Calculated properties

PBEsol predicts that monoclinic Ru3Ni3Ge2Si2 in Cm (on the lattice of Co3Ni3Ge2Si2) has a calculated band-gap energy of 0.00 eV.
HSE06 predicts that hexagonal HfRuGe in P-6m2 (on the lattice of NbRuGe) has an elastic tensor component C13 of 155.2 GPa, an elastic tensor component C33 of 404.8 GPa, an elastic tensor component C44 of 51.65 GPa, a ν (Hill average) of 0.367, an isotropic aggregate V_P of 5.348 km s⁻¹ and a v_t (polycrystal) of 2.452 km s⁻¹.
r2SCAN+D4 gives triclinic C7H5NS5 in P-1 (-1.5% uniaxial strain along [100], other dimensions held) a hole conductivity effective mass (directional harmonic mean) of 1.461 m_0.
HSE06 gives orthorhombic AgPS in Pnma (+3% shear strain between [010] and [100]) a mean nearest-neighbour distance of 2.186 Å, a smallest first-neighbour distance of phosphorus of 2.058 Å and a maximum first-shell P–neighbour separation r_max of 2.443 Å.
rev-vdW-DF2 predicts that trigonal Hf4ZrSe8Te2 in P3m1 has a formation energy from the elements of -1.24 eV atom⁻¹.
HSE06+D3 gives triclinic C9H11ClN2O in P-1 (at 1 GPa) a maximum first-shell O–neighbour separation r_max of 0.980 Å and a relative change in volume ΔV/V_0 of -6.746 %.
r2SCAN+rVV10 gives tetragonal Fe5Sn in P4/mmm a volume per atom of 13.2 Å³ per atom.
r2SCAN predicts that tetragonal Ag4SnSb in P4mm (remark: without LO-TO splitting) has a highest optical phonon frequency at Γ of 142 cm^-1.
Measurements on C24H16S2 (P21/c) find a volume of 10.14 Å³/atom (293 K, diffraction). HSE06+D3 gives monoclinic C24H16S2 in P21/c a volume per atom of 9.9 Å³ per atom.
LDA gives trigonal FeCoAl in P3m1 a calculated band-gap energy of 0.00 eV.
r2SCAN predicts that tetragonal Pb2MoO4 in I4/mmm has a ρ of 9.440 g/cm^3, a mean nearest-neighbour distance of 2.138 Å, a unit-cell parameter a of 3.897 Å, a cell length c of 13.30 Å and a mean distance d_avg of the 9 nearest atoms from the Pb site of 2.764 Å.
SevenNet-l3i5 (machine-learned potential) predicts that orthorhombic Mn4FePd3 in Pmmm has a lowest q = 0 optical phonon frequency ν_opt (minus sign if imaginary) of -93.41 cm^-1.
r2SCAN gives tetragonal Ge2SiN4 in I-42d (+1% uniaxial strain along [001]) a median energy of optical transitions of 9.329 eV, an energy relative to the unstrained structure of 0.647 meV/atom and a uniaxial stress σ (positive in tension) of 2.075 GPa.
In the lab, Sb2O3 (Pccn) shows an optical gap of 3.32 eV (taking the transition as direct, at an unstated temperature, by diffuse reflectance, on a powder). PBEsol gives valentinite (antimony trioxide) (-0.75% uniaxial strain along [001]) a calculated band-gap energy of 1.83 eV.
HSE06+D3(BJ) predicts that triclinic C6H6N2O2Te in P-1 (-2% biaxial strain in the (001) plane) has a calculated smallest direct gap of 2.999 eV and a hole conductivity effective mass (directional harmonic mean) of 2.063 m_0.
r2SCAN+D3(BJ) gives monoclinic MnO4 in P2/m (no spin) a density of electronic states g(E) within roughly 0.4 eV on either side of the Fermi level of 0.601 states/eV per atom.
PET-OMat-S (machine-learned potential) gives rhombohedral CoNiGe2Si2 in R3m a formation energy from the elements of -0.28 eV atom⁻¹.
DSH predicts that Lu3Cu3SeS5 in P31m (+3% shear strain between [1-100] and [11-20]) (remark: doubtful: the k-points may have missed a band edge, or a crossing of bands) has a calculated band-gap energy of 2.90 eV.
AM05 gives monoclinic In5BP6 in C2/m (at 20 GPa) a density of electronic states g(E) within roughly 0.4 eV on either side of the Fermi level of 0.340 states/eV per atom.
PBEsol gives tetragonal ordered Mg0.5Cd0.5 in P4/mmm a density of electronic states g(E) within roughly 0.2 eV on either side of the Fermi level of 0.334 states/eV per atom, a Fermi-surface average of v_F of 12.41 10⁵ m/s, a shear modulus (VRH average) of 11.92 GPa, a VRH Young's modulus of 33.12 GPa, an energy relative to the Pmma phase of 12.14 meV/atom and a ν (Hill average) of 0.390.
As measured, unstrained TeO2 (P41212) has a band gap of 3.58 eV (powder, 295 K, diffuse reflectance). LAK gives α-tellurium dioxide in P41212 (+3% biaxial strain in the (001) plane) a calculated band-gap energy of 3.38 eV.
HSE06 predicts that tetragonal BaRhIrSi2 in I-4m2 has a calculated band-gap energy of 0.00 eV.
HSE06 gives trigonal CsInBiH in P3m1 (-1% biaxial strain in the (0001) plane) a unit-cell parameter a of 4.738 Å, a cell length c of 6.873 Å, a ρ of 5.689 g/cm^3, a mean nearest-neighbour distance of 2.380 Å, a smallest first-neighbour distance of hydrogen of 1.828 Å and a maximum first-shell H–neighbour separation r_max of 1.828 Å.
PBEsol gives tetragonal LuMoO4 in I41/amd a ρ of 6.835 g/cm^3, a mean nearest-neighbour distance of 1.889 Å, a unit-cell parameter a of 7.059 Å, a cell length c of 6.533 Å and a mean distance d_avg of the 8 nearest atoms from the Lu site of 2.327 Å.
Measurements on unstrained Cs2PoI6 (Fm-3m) find a volume of 45.52 Å³/atom (diffraction). PET-MAD-S 1.6 (machine-learned potential) predicts that cubic Cs2PoI6 in Fm-3m (+1.5% biaxial strain in the (110) plane) has a volume per atom of 48.4 Å³ per atom.
SevenNet-l3i5 (machine-learned potential) gives tetragonal BaCoSn3 in I4mm (+2.4% shear strain between [110] and [001]) an energy relative to the unstrained structure of 0.635 meV/atom and a shearing stress (τ) of 0.326 GPa.
LDA gives orthorhombic WV2CrN4 in Cmmm (remark: doubtful: it includes the strain energy of another functional's geometry) a formation energy from the elements of -0.86 eV atom⁻¹.
PBEsol predicts that orthorhombic Zr5In in Cmmm (on the lattice of Ti5In) has a density of electronic states g(E) within roughly 0.2 eV on either side of the Fermi level of 0.899 states/eV per atom.
N12 predicts that Fe7Co5MnNi in P4mm (remark: doubtful: it includes the strain energy of another functional's geometry) has a formation energy from the elements of 0.03 eV atom⁻¹.
PBEsol predicts that trigonal La2N3 in P-3m1 has a density of electronic states g(E) within roughly 0.2 eV on either side of the Fermi level of 1.342 states/eV per atom.
PBEsol predicts that triclinic Nb2W2CN2 in P1 has a volume per atom of 11.4 Å³ per atom.
When Ti2Cu3 (P4/nmm) is measured, the formation enthalpy is -46.8 kJ/mol, or -0.09701 eV/atom (calorimetry). PBEsol predicts that tetragonal Ti2Cu3 in P4/nmm has a formation energy from the elements of -0.13 eV atom⁻¹.